Simulation summary

* K₅NbC₈N₈ in I-4, #82: r²SCAN shifted to the HSE06 gap refractive index n (λ → ∞) 1.80, ε∞ 3.25, RI at 589 nm 1.88, long-wavelength birefringence 0.044, birefringence value (Δn) at λ = 589 nm 0.077, photon energy at which the direct absorption coefficient reaches 1 μm⁻¹ 2.93 eV
* TlHP₂O₆ in P-1, #2: r²SCAN shifted to the HSE06 gap refractive index n (λ → ∞) 1.65, ε∞ 2.72, RI at 589 nm 1.67, long-wavelength birefringence 0.066, birefringence value (Δn) at λ = 589 nm 0.070, Abbe no. 44
* Tb₃NS₃ in Pnma, #62: r²SCAN shifted to the HSE06 gap refractive index n (λ → ∞) 2.52, ε∞ 6.33, RI at 589 nm 2.68, long-wavelength birefringence 0.016, birefringence value (Δn) at λ = 589 nm 0.018, photon energy at which the direct absorption coefficient reaches 1 μm⁻¹ 2.76 eV
* NiCuLi₂F₆ in P2₁/c, #14: r²SCAN+U shifted to the HSE06 gap refractive index n (λ → ∞) 1.49, ε∞ 2.23, RI at 589 nm 1.50, long-wavelength birefringence 0.048, birefringence value (Δn) at λ = 589 nm 0.053, Abbe no. 66
* FeCo₃Li₃O₈ in C2/m, #12: r²SCAN+U shifted to the HSE06 gap refractive index n (λ → ∞) 2.34, ε∞ 5.47, RI at 589 nm 2.48, long-wavelength birefringence 0.335, birefringence value (Δn) at λ = 589 nm 0.409, photon energy at which the direct absorption coefficient reaches 1 μm⁻¹ 2.93 eV
* CaTlNaF₆ in P4₂nm, #102: r²SCAN shifted to the HSE06 gap refractive index n (λ → ∞) 1.47, ε∞ 2.17, RI at 589 nm 1.49, long-wavelength birefringence 0.034, birefringence value (Δn) at λ = 589 nm 0.036, Abbe no. 54
* Gd₃LaO₄Br₄ in Amm2, #38: r²SCAN+rVV10 shifted to the HSE06 gap refractive index n (λ → ∞) 2.01, ε∞ 4.04, RI at 589 nm 2.05, long-wavelength birefringence 0.071, birefringence value (Δn) at λ = 589 nm 0.074, Abbe no. 40
* CoAgF₄ in P2₁/c, #14: r²SCAN+U shifted to the HSE06 gap refractive index n (λ → ∞) 2.08, ε∞ 4.31, RI at 589 nm 3.35, long-wavelength birefringence 0.566, birefringence value (Δn) at λ = 589 nm 1.635, photon energy at which the direct absorption coefficient reaches 1 μm⁻¹ 1.93 eV
* alpha-cristobalite SiO₂ in P4₁2₁2, #92: r²SCAN shifted to the HSE06 gap refractive index n (λ → ∞) 1.47, ε∞ 2.16, RI at 589 nm 1.48, long-wavelength birefringence 0.006, birefringence value (Δn) at λ = 589 nm 0.006, Abbe no. 91 [experiment: refractive index = 1.484 (α-cristobalite, at 589.2 nm), electronic permittivity = 2.202 (along c), size of the birefringence = 0.003 (α-cristobalite, at 589 nm, approximate value)]
* LuAsP₄ in P2₁/m, #11: r²SCAN shifted to the HSE06 gap refractive index n (λ → ∞) 3.48, ε∞ 12.1, RI at 589 nm 4.02, long-wavelength birefringence 0.195, birefringence value (Δn) at λ = 589 nm 0.605, photon energy at which the direct absorption coefficient reaches 1 μm⁻¹ 1.21 eV
* BiKFr₂F₆ in Fm-3m, #225: r²SCAN shifted to the HSE06 gap + SOC refractive index n (λ → ∞) 1.61, ε∞ 2.58, RI at 589 nm 1.63, Abbe no. 41, photon energy at which the direct absorption coefficient reaches 1 μm⁻¹ 5.44 eV, calculated absorption onset relative to the band gap 0.11 eV
* PaTeI₂ in Cm, #8: r²SCAN+rVV10 shifted to the HSE06 gap refractive index n (λ → ∞) 3.45, ε∞ 11.9, RI at 589 nm 2.58, long-wavelength birefringence 1.756, birefringence value (Δn) at λ = 589 nm 0.166, photon energy at which the direct absorption coefficient reaches 1 μm⁻¹ 0.53 eV
* UCsO₃Br in P2₁/m, #11: r²SCAN+rVV10 shifted to the HSE06 gap refractive index n (λ → ∞) 1.88, ε∞ 3.53, RI at 589 nm 1.93, long-wavelength birefringence 0.068, birefringence value (Δn) at λ = 589 nm 0.106, Abbe no. 19
* Re₂HgSrO₈ in C2/m, #12: r²SCAN+rVV10 shifted to the HSE06 gap refractive index n (λ → ∞) 1.86, ε∞ 3.46, RI at 589 nm 1.93, long-wavelength birefringence 0.007, birefringence value (Δn) at λ = 589 nm 0.008, Abbe no. 16
* monoclinic double perovskite NiSr₂TeO₆: r²SCAN+U shifted to the HSE06 gap refractive index n (λ → ∞) 1.95, ε∞ 3.79, RI at 589 nm 1.99, long-wavelength birefringence 0.015, birefringence value (Δn) at λ = 589 nm 0.016, Abbe no. 33
* MoVSr₂O₆ in Cmme, #67: r²SCAN+U shifted to the HSE06 gap refractive index n (λ → ∞) 3.11, ε∞ 9.68, long-wavelength birefringence 1.080, birefringence value (Δn) at λ = 589 nm 2.151, photon energy at which the direct absorption coefficient reaches 1 μm⁻¹ 0.99 eV, calculated absorption onset relative to the band gap 0.29 eV
* BiSr₄NTe in I4mm, #107: r²SCAN+rVV10 shifted to the HSE06 gap refractive index n (λ → ∞) 2.60, ε∞ 6.77, RI at 589 nm 3.09, long-wavelength birefringence 0.058, birefringence value (Δn) at λ = 589 nm 0.286, photon energy at which the direct absorption coefficient reaches 1 μm⁻¹ 1.95 eV
* IrGaSr₂O₆ in P2₁/c, #14: r²SCAN shifted to the HSE06 gap refractive index n (λ → ∞) 2.74, ε∞ 7.50, RI at 589 nm 1.53, long-wavelength birefringence 0.229, birefringence value (Δn) at λ = 589 nm 0.845, photon energy at which the direct absorption coefficient reaches 1 μm⁻¹ 1.49 eV
* Te₂SO₇ in Pmn2₁, #31: r²SCAN+rVV10 shifted to the HSE06 gap refractive index n (λ → ∞) 2.02, ε∞ 4.08, RI at 589 nm 2.07, long-wavelength birefringence 0.023, birefringence value (Δn) at λ = 589 nm 0.027, Abbe no. 26
* ordered Sr₀.₂₅Ca₀.₇₅SnO₃ in Pm, #6: r²SCAN shifted to the HSE06 gap refractive index n (λ → ∞) 1.92, ε∞ 3.69, RI at 589 nm 1.96, long-wavelength birefringence 0.011, birefringence value (Δn) at λ = 589 nm 0.011, Abbe no. 34
* ThCeBa₂O₆ in P2₁/c, #14: r²SCAN shifted to the HSE06 gap refractive index n (λ → ∞) 1.98, ε∞ 3.92, RI at 589 nm 2.02, long-wavelength birefringence 0.018, birefringence value (Δn) at λ = 589 nm 0.019, Abbe no. 32
* OsAgCl₆ in P4₂/m, #84: r²SCAN shifted to the HSE06 gap refractive index n (λ → ∞) 2.37, ε∞ 5.60, RI at 589 nm 3.18, long-wavelength birefringence 0.035, birefringence value (Δn) at λ = 589 nm 1.107, photon energy at which the direct absorption coefficient reaches 1 μm⁻¹ 1.74 eV
* Cs2Fe2P3O8F7 in Aea2: r²SCAN+U shifted to the HSE06 gap refractive index n (λ → ∞) 1.56, ε∞ 2.43, RI at 589 nm 1.58, long-wavelength birefringence 0.029, birefringence value (Δn) at λ = 589 nm 0.036, Abbe no. 37
* FeZnAg₂F₇ in Imma, #74: r²SCAN+U shifted to the HSE06 gap refractive index n (λ → ∞) 1.64, ε∞ 2.69, RI at 589 nm 1.68, long-wavelength birefringence 0.021, birefringence value (Δn) at λ = 589 nm 0.032, Abbe no. 16
* Ba₅As₄ in Cmce, #64: r²SCAN+rVV10 shifted to the HSE06 gap refractive index n (λ → ∞) 2.95, ε∞ 8.68, RI at 589 nm 3.63, long-wavelength birefringence 0.023, birefringence value (Δn) at λ = 589 nm 0.241, photon energy at which the direct absorption coefficient reaches 1 μm⁻¹ 1.56 eV
* C26H24Cl2N8NiO10S2 in P-1: r²SCAN+rVV10 shifted to the HSE06 gap refractive index n (λ → ∞) 1.79, ε∞ 3.22, RI at 589 nm 1.85, long-wavelength birefringence 0.458, birefringence value (Δn) at λ = 589 nm 0.533, Abbe no. 20
* Sr₃NaBr₇ in Cmcm, #63: r²SCAN+rVV10 shifted to the HSE06 gap refractive index n (λ → ∞) 1.74, ε∞ 3.03, RI at 589 nm 1.77, long-wavelength birefringence 0.009, birefringence value (Δn) at λ = 589 nm 0.009, Abbe no. 35
* W₂FeNaO₈ in P2/c, #13: r²SCAN+U shifted to the HSE06 gap refractive index n (λ → ∞) 2.14, ε∞ 4.59, RI at 589 nm 2.22, long-wavelength birefringence 0.077, birefringence value (Δn) at λ = 589 nm 0.093, Abbe no. 21
* PbAg₂SiF₈ in P2/m, #10: r²SCAN shifted to the HSE06 gap refractive index n (λ → ∞) 1.62, ε∞ 2.63, RI at 589 nm 1.64, long-wavelength birefringence 0.038, birefringence value (Δn) at λ = 589 nm 0.040, Abbe no. 46
* NbLi₂I₆ in R-3, #148: r²SCAN+rVV10 shifted to the HSE06 gap refractive index n (λ → ∞) 2.56, ε∞ 6.55, RI at 589 nm 2.78, long-wavelength birefringence 0.148, birefringence value (Δn) at λ = 589 nm 0.399, photon energy at which the direct absorption coefficient reaches 1 μm⁻¹ 1.16 eV
* CsCeMo2O8 in P-3m1: r²SCAN+U shifted to the HSE06 gap refractive index n (λ → ∞) 1.72, ε∞ 2.97, RI at 589 nm 1.75, long-wavelength birefringence 0.037, birefringence value (Δn) at λ = 589 nm 0.039, Abbe no. 35
* GaPCl in R-3m, #166: r²SCAN+rVV10 shifted to the HSE06 gap refractive index n (λ → ∞) 2.37, ε∞ 5.64, RI at 589 nm 2.53, long-wavelength birefringence 0.021, birefringence value (Δn) at λ = 589 nm 0.045, photon energy at which the direct absorption coefficient reaches 1 μm⁻¹ 2.96 eV